First-principles data

At the r²SCAN level, Ca₂Ir₂Al (space group Immm) shows a lattice constant a of 3.962 angstrom, a unit cell dimension b of 5.702 angstrom, a lattice parameter c of 9.072 angstrom, a mass density of 7.966 g/cc, a mean NN distance of 2.712 angstrom and a shortest bond length from Ir to its first coordination sphere of 2.514 angstrom. According to rVV10, C₂H₄P₄ (space group Cc) (external pressure of 1.5 GPa) has an effective mass of electrons of 0.68 m_0. At the PET-MAD-S 1.6 (machine-learned potential) level, Zn₃Sn₃Se₅Te (space group C2/m) shows a formation energy per atom of -0.36 eV/atom. According to MACE-MPA-0+D3(BJ) (machine-learned potential), SnIBr₂ (space group C2/m) has a mean atomic volume of 42.8 Å^3/atom. At the PET-OMAD-S (machine-learned potential) level, stannite-type Cu₂ZnGeTe₄ ((110) in-plane biaxial strain of +1%, no out-of-plane cell relaxation) shows a ΔE vs. the undeformed cell of 2.084 meV atom⁻¹ and an average in-plane stress (tensile positive) of 1.195 GPa. At the r²SCAN level, Ti₁₂HfIn₃ (space group Imm2) (external pressure of 3 GPa) shows a lattice constant a of 5.906 angstrom, a unit cell dimension b of 9.478 angstrom, a lattice parameter c of 10.15 angstrom, a mass density of 6.414 g/cc, a mean NN distance of 2.892 angstrom and a shortest bond length from Hf to its first coordination sphere of 2.912 angstrom. According to PET-MAD-S 1.6 (machine-learned potential), Ca₃Ag₃BiP₂ (space group P6̄) has an incompressibility of 59 GPa. According to r²SCAN, Sr₂HgGe (space group Pm3̄m) has a calculated VBM–CBM gap of 0.00 eV. At the PET-OMAD-S (machine-learned potential) level, Sc₄AsSe₄ (space group C2/m) shows a formation energy per atom of -1.70 eV/atom. According to MACE-MPA-0 (machine-learned potential), Pd₃TeSe₅ (space group R3) (remark: doubtful: it includes the strain energy of another functional's geometry) has a formation energy per atom of -0.28 eV/atom. At the r²SCAN level, delta-vanadyl phosphate (uniaxial [001] strain of +2%) shows a lattice constant a of 9.012 angstrom, a lattice parameter c of 8.822 angstrom, a mass density of 3.002 g/cc, a mean NN distance of 1.540 angstrom, a shortest bond length from V to its first coordination sphere of 1.560 angstrom and a largest V–ligand distance in the first coordination shell of 1.560 angstrom. As measured, unstrained VPO5 (P42/mbc) has a = 9.055, c = 8.608 Å (powder X-ray diffraction). At the DFT-LDA level, Ag2Zn3Al3 (space group R32) shows a mean atomic volume of 15.0 Å^3/atom. According to HSE, Y₃Sc₃Al₂N₈ (space group R3m) (uniaxial [11̄00] strain of +1.5%) has a mean atomic volume of 11.8 Å^3/atom. At the HSE06+D3(BJ) level, C8H5NiS5 (space group P21) (at 6 GPa) shows a magnetic moment of 0.05 μ_B/atom. According to CHGNet 0.3.0 (machine-learned potential), BaFePtP₂ (space group F222) (uniaxial [110] strain of -4.5%) has a ΔE vs. the undeformed cell of 5.005 meV atom⁻¹ and a uniaxial tensile stress (negative in compression) of -2.013 GPa. According to PET-OMat-S (machine-learned potential), CuMo₈ (space group I4/mmm) has an incompressibility of 222 GPa. At the PET-MAD-S 1.6 (machine-learned potential) level, Pb₇S₆Se (space group R3̄) shows a mean atomic volume of 27.2 Å^3/atom. At the HSE level, HfZrPt₁₂In₂ (space group I4/mmm) (biaxial ε∥ = +3%, (110) plane) shows a mean atomic volume of 16.4 Å^3/atom. At the r²SCAN level, Fe₂B₃ (space group Cmcm) shows an incompressibility of 180 GPa. At the TM level, Pt₂CuAl (space group Pmmm) shows a mean atomic volume of 13.6 Å^3/atom. At the HSE level, silver antimony sulfide (AgSbS₂) (space group Pnma) shows an effective mass of electrons of 0.37 m_0. According to PET-MAD-S 1.6 (machine-learned potential), Nb₄TiC₃ (space group P6₃/mmc) (external pressure of 4 GPa) has a mean atomic volume of 13.1 Å^3/atom. According to GGA-PBEsol, Nb₂PtNi₃ (space group Pmm2) has an electronic density of states near the Fermi level (within about 0.2 eV) of 0.712 states/eV per atom. According to GGA-PBEsol, CaNb₂S₆ (space group C2/m) (uniaxial [100] strain of -1%) has a ΔE vs. the undeformed cell of 0.329 meV atom⁻¹ and a uniaxial tensile stress (negative in compression) of -0.396 GPa.